CdMnSe2 in Pm, +3% biaxial strain in the (100) plane, other dimensions held by PBE0 -> largest atomic spin magnetic moment 4.515 μB
CdPbTe2 in P3m1, under 1 GPa by DFT-LDA -> V/N 36.6 A^3/atom
Cu3Pd5 in I4/mmm by GGA-PBEsol -> calculated band-gap energy 0.00 eV
Sn4S3Se4Te in P3m1, +1.5% axial strain in the [0001] direction by r2SCAN+D3(BJ) -> calculated band-gap energy 0.00 eV
Sn2CdMgBa4 in R-3m by r²SCAN -> V/N 38.5 A^3/atom
AgTe2Se in I4/mmm, -3% uniaxial strain along [001] by SevenNet-l3i5 (machine-learned potential) -> energy difference ΔE with respect to the unstrained lattice 7.248 meV per atom, uniaxial tensile stress (negative in compression) -2.954 GPa
Mn2Cr2NiGe4 in Cmce by GGA-PBE -> lattice parameter a 5.355 Å, lattice constant b 14.25 Å, cell parameter along the c axis 6.761 Å
rocksalt HfN by optB88-vdW -> elastic stiffness constant C44 112.9 GPa, Poisson's ratio (Hill) 0.262, longitudinal sound speed in the polycrystalline material 5.922 km/s, shear sound speed (polycrystalline) 3.365 km/s, Debye characteristic temperature from elastic data 490.0 K [expt.: C44 150 GPa (295 K, neutron scattering), Poisson's ratio 0.25 (cubic), Debye temperature 421 K (B1, calorimetric, computed per mole of metal atoms only, low-temperature specific heat)]
FeBr2 in P4_2/mnm by GGA-PBE (remark: not the ground state; doubtful) -> average DOS within approximately ±0.2 eV of the Fermi level 1.419 states/eV per atom
Rb2Cs3Br2I3 in I4/mmm, +0.8% axial strain in the [001] direction by GGA-PBEsol -> electron effective mass 0.36 m0
ordered Ga0.25Al0.75N in Cm, (001) biaxial strain, ε = -1% by GGA-PBEsol -> V/N 10.6 A^3/atom
In2AsSb in P-4m2, -1.5% biaxial strain in the (100) plane by PET-OMAD-S+D3(BJ) (machine-learned potential) -> energy difference ΔE with respect to the unstrained lattice 3.999 meV per atom, mean biaxial stress (tension positive) -1.404 GPa
ordered Hf0.25Zr0.75O2 in Amm2 by GGA-PBE -> electron effective mass 0.86 m0
La2O2Se in P-3m1 by GGA-PBEsol (remark: without LO-TO splitting) -> highest-frequency Γ mode without LO–TO splitting 387 cm^-1
YOs3Pb2 in P6/mmm, at 3 GPa by r²SCAN -> calculated band-gap energy 0.00 eV
ordered Cd0.5Zn0.5S in P3m1, fixed CdZnSe2 cell by PET-OMAD-S (machine-learned potential) (remark: without LO-TO splitting) -> highest-frequency Γ mode without LO–TO splitting 264 cm^-1
PdPtS4, 2D form, ε_biax = -1.5% in plane by GGA-PBEsol (remark: doubtful) -> electron effective mass 0.42 m0
hexagonal diamond Sn in P63/mmc by MACE-MPA-0 (machine-learned potential) (remark: without LO-TO splitting) -> highest-frequency Γ mode without LO–TO splitting 164 cm^-1 [expt.: Sn (β-Sn, I41/amd): highest zone-centre phonon 126.6 cm⁻¹ (Γ5 mode, zero-pressure value of fit to pressure data, Raman spectroscopy)]
ordered HgS0.5Se0.5 in R-3m by WC -> average DOS within approximately ±0.2 eV of the Fermi level 0.470 states/eV per atom, mean carrier speed at the Fermi energy 5.834 10⁵ m/s
TaPb2FeO6 in Fm-3m, (111) biaxial strain, ε_∥ = +2%, ε_⊥ = 0 by WC (remark: doubtful) -> largest atomic spin magnetic moment 4.001 μB [expt.: unstrained TaPb2FeO6 (alloy, R3m): ordered moment 3.08 μB (for Fe, 10 K, neutron powder diffraction)]
Ag3SI in R3 by HSE06@PBE -> calculated minimum direct energy gap 1.719 eV [expt.: Ag3SI (α, Im-3m): optical gap 1.47 eV (298 K, quenched, photoacoustic spectroscopy)]
ordered Mg0.5Cd0.5Te in R3m by GGA-PBE -> lowest q = 0 optical phonon frequency ν_opt (minus sign if imaginary) 34.27 cm^-1
Hf3GeO8 in P-4m2 by MACE-MPA-0 (machine-learned potential) -> enthalpy of formation -3.08 eV atom⁻¹
AuGa2 in Fm-3m, on the lattice of AuAl2 by GGA-PBEsol -> average DOS within approximately ±0.2 eV of the Fermi level 0.279 states/eV per atom, mean carrier speed at the Fermi energy 11.58 10⁵ m/s